Computed values

Formula; Space group; System; Method; Remark; Volume [Å³/atom]; measured
ordered Si0.1Ge0.9; Imm2; -1.5% biaxial strain in the (100) plane; Tersoff (force field); -; 21.8; -
CuAl; P-6m2; -2% uniaxial strain along [1-100]; LDA; -; 12.6; unstrained CuAl (C2/m): volume = 14.03 Å³/atom (diffraction)
PdK2Cl4; P4/mmm; -; rev-vdW-DF2; -; 28.7; volume = 28.77 Å³/atom (diffraction)
Sn2SbNbO6; P4/mmm; -; PBE; -; 14.3; -
PtHfSe4; P2/m; -0.5% biaxial strain in the (100) plane; rVV10; -; 24.0; -
TaAlO4; P-4m2; -; SevenNet-0 (machine-learned potential); -; 10.0; TaAlO4 (C2/m): volume = 11.73 Å³/atom (diffraction)
MoHfSi2C4; P3m1; -2% biaxial strain in the (0001) plane; r2SCAN; -; 12.0; -
β-AlLi; -; +1.5% biaxial strain in the (001) plane; SevenNet-l3i5 (machine-learned potential); -; 16.2; -
Al3B3N5As; Amm2; -; LDA; -; 11.3; -
In2AgIrBa; I4mm; +0.5% uniaxial strain along [110]; PBEsol; -; 24.5; -
InGa2N3; I-4m2; -; PET-OMat-S (machine-learned potential); -; 13.1; -
guyanaite (HCrO2); Pmn2_1; -; r2SCAN; not the ground state; 7.8; volume = 7.82 Å³/atom (diffraction)
Mo12Pt2AgAl; P2/m; -1% biaxial strain in the (010) plane; PBE; -; 15.5; -
Al4C2Ge; R3m; -; LDA; -; 14.1; -
SnTaS4; P2/m; -; PBE+D3(BJ); -; 21.4; -
Ta2CoO6; C2/m; -1.6% biaxial strain in the (001) plane; CHGNet 0.3.0 (machine-learned potential); -; 12.4; unstrained Ta2CoO6 (P42/mnm): volume = 11.43 Å³/atom (diffraction)